Simulation summary

Sc$_{2}$YN$_{3}$ [P$\bar{3}$m1]; r²SCAN; formation energy: -2.05 eV/atom
Ni$_{2}$SbTe$_{2}$ [P6$_{3}$/mmc]; r2SCAN+rVV10; formation energy: -0.28 eV/atom
Ti$_{5}$CN$_{4}$ [R$\bar{3}$m]; r2SCAN+rVV10; formation energy: -1.84 eV/atom
B2 NiSi [Pm-3m]; r²SCAN; formation energy: -0.24 eV/atom; vs experiment: NiSi (Pnma): formation enthalpy -86.3 kJ/mol
AgCrS$_{2}$O$_{8}$ [C2/m]; r²SCAN; formation energy: -1.51 eV/atom
Zn$_{16}$Hg$_{8}$Mg$_{8}$SeS$_{31}$ [Cm]; r2SCANh; formation energy: -0.97 eV/atom
Bi3TeS6 [P21/m]; DFT-LDA; formation energy: -0.28 eV/atom
ZrCa$_{6}$S$_{8}$ [Fm$\bar{3}$m]; r²SCAN; formation energy: -2.34 eV/atom
CdMg$_{2}$TeSe$_{2}$ [Cmc2$_{1}$]; HSEsol; formation energy: -1.08 eV/atom
chervetite (V$_{2}$Pb$_{2}$O$_{7}$); r2SCAN+U; formation energy: -2.10 eV/atom; vs experiment: formation enthalpy -2133 kJ/mol (298 K)
Cr7Tc [R-3m]; r²SCAN; formation energy: 0.04 eV/atom
Er$_2$CuGa$_3$ [P3m1]; r²SCAN; formation energy: -0.68 eV/atom
CdMgGe [P$\bar{6}$2m]; r²SCAN; formation energy: -0.05 eV/atom
AlCu$_{2}$Sc$_{6}$ [Immm]; r2SCAN+rVV10; formation energy: -0.23 eV/atom
InGeTe$_{2}$ [R$\bar{3}$m]; r²SCAN; formation energy: -0.18 eV/atom
CoSbS [P2$_{1}$3]; r2SCAN+rVV10; formation energy: -0.38 eV/atom